{"formula": "manganese iron cobalt silicide Mn7FeCo16Si8", "sg": "Fm-3m, No. 225", "xc": "r²SCAN", "maximum on-site magnetic moment [μB]": 3.12, "magnetization [T]": 1.37, "absolute DOS spin polarization at E_F [%]": 100, "magnetic energy difference ΔE = E_other − E_FM (lowest-energy other order) [meV per magnetic atom]": 45}
{"formula": "copper iron oxide CuFeO2", "sg": "P41212, No. 92", "xc": "HSE06", "maximum on-site magnetic moment [μB]": 3.75, "magnetization [T]": 0.00, "magnetic energy difference ΔE = E_other − E_FM (lowest-energy other order) [meV per magnetic atom]": -245, "measured": "CuFeO2 (delafosite, R-3m): ordered moment 4.4 μB (for Fe); CuFeO2 (delafossite, rhombohedral, R-3m): saturation moment per atom 1.25 μB (powder, in a saturating field, 8 K, pulsed-field magnetization)"}